Computed values

Crystal, Symmetry, System, Method, Remark, Result, experiment
ScInN2, Pmn21, -, r²SCAN+D3(BJ), without LO-TO splitting, maximum zone-center phonon frequency (no LO-TO splitting) 633 cm-1, -
tetragonal Mg₂GeZnS₄, "P4mm, tetragonal", -, DFT-PBEsol, -, DOS within ~0.2 eV of EF 0.051 states/eV per atom, -
PbCdBr₄, -, nanosheet, WC, -, calculated electronic band gap 2.96 eV, -
rhombohedral Y₃ScO₆, "R3, rhombohedral", "ε_biax = +1% in the (101̄0) plane, all other strains zero", DFT-PBEsol, doubtful, reciprocal of the direction-averaged inverse hole effective mass 2.529 m₀, -
monoclinic SnSi₂O₆, "C2, monoclinic", biaxially strained by -0.8% in the (001) plane, DFT-PBEsol, -, longest Si–X distance (X = first-shell neighbor) 1.639 angstrom; lattice strain perpendicular to the (001) planes 0.338 %, -
tetragonal HfPdGe, "P4/nmm, tetragonal", -, DFT-PBE, -, E_form -0.32 eV atom⁻¹, -
trigonal Ti₄Ta₂CN, "P3̄m1, trigonal", -, PET-OMat-S (machine-learned potential), -, min. optical phonon freq. at Γ (imag. as negative) 19.43 cm-1, -
CdZnS2, P-4m2, "-4.5% uniaxial strain along [100], other dimensions held", DFT-PBE, -, avg. NN distance rNN 2.383 angstrom; minimum distance from Zn to its nearest neighbors 2.332 angstrom; longest Zn–X distance (X = first-shell neighbor) 2.353 angstrom, -
zinc-blende ScN, "F4̄3m, cubic", -, DFT-PBE, -, cell volume per atom 14.6 Å^3/atom, ScN (Fm-3m): volume 10.94 Å³/atom (diffraction)
monoclinic Nb₂MoVO₈, "Pm, monoclinic", [100] axis strained uniaxially by -2%, MACE-MPA-0 (machine-learned potential), doubtful: it relaxed to a cell whose proportions differ from the given one's by over 8%, cell volume per atom 12.2 Å^3/atom, -
monoclinic TiPtSe₄, "P2/m, monoclinic", -, rVV10, -, E_form -0.64 eV atom⁻¹, -
orthorhombic LaAu, "Cmcm, orthorhombic", strained +6.75% in shear between [100] and [001], DFT-PBE, -, DOS within ~0.2 eV of EF 0.762 states/eV per atom; average electron speed at the Fermi level 4.306 10⁵ m/s, -
cubic RuW₇, "Im3̄m, cubic", [111] axis strained uniaxially by +1.6%, CHGNet 0.3.0 (machine-learned potential), -, energy difference ΔE with respect to the unstrained lattice 2.441 meV per atom; uniaxial stress (tension positive) 2.903 GPa, -
LuBiAl2O6, P4/mmm, at 7.5 GPa, MACE-MPA-0+D3(BJ) (machine-learned potential), without LO-TO splitting, maximum zone-center phonon frequency (no LO-TO splitting) 836 cm-1, -
trigonal RuNi₂Si₆, "P3̄m1, trigonal", strained +3% in shear between [112̄0] and [11̄00], AM05, -, DOS within ~0.2 eV of EF 0.261 states/eV per atom, -
tetragonal NbCo₂Ni, "P4/mmm, tetragonal", -, PET-OMat-S (machine-learned potential), -, cell volume per atom 12.7 Å^3/atom, -
hexagonal Pt₂Si₃, "P6₃/mmc, hexagonal", biaxially strained by -2.25% in the (0001) plane, DFT-PBE, -, DOS within ~0.2 eV of EF 0.306 states/eV per atom; energy difference ΔE with respect to the unstrained lattice 16.08 meV per atom; ⟨σ∥⟩ (tension positive) -7.263 GPa, -
orthorhombic PdAuAg₂, "Pmm2, orthorhombic", -, EAM (force field), -, "shear modulus (VRH average) 38.08 GPa; E_Hill 104.9 GPa; Voigt-Reuss-Hill Poisson ratio ν_VRH 0.377; vL (polycrystal) 3.817 km/s; speed of sound (shear waves, polycrystal) 1.697 km/s; Debye characteristic temperature from elastic data 224.9 K", -
CdZn3Se3Te, Cm, -1.2% uniaxial strain along [010], MACE-MPA-0 (machine-learned potential), -, cell volume per atom 26.7 Å^3/atom, -
monoclinic Pt₂PdNiSi₄, "Pm, monoclinic", -, MACE-MPA-0 (machine-learned potential), -, incompressibility 163 GPa, -
ReSSe, P63mc, at 1 GPa, DFT (LDA), "doubtful: the k-mesh, or the interpolation on it, may be too coarse", DOS within ~0.2 eV of EF 0.705 states/eV per atom, -
orthorhombic WCr₂B₃, "Cmcm, orthorhombic", -, PBE+rVV10L, -, DOS within ~0.4 eV of EF 0.639 states/eV per atom, -
tetragonal ordered In₀.₅Ga₀.₅P, "P4̄m2, tetragonal", -, MS2, -, electron effective mass m* 0.11 m₀, "In0.5Ga0.5P (alloy, F-43m): electron mass 0.092 m_e (film, optically detected cyclotron resonance)"
monoclinic TaNSe, "C2/m, monoclinic", -, SCAN, -, reciprocal of the direction-averaged inverse hole effective mass 0.844 m₀, -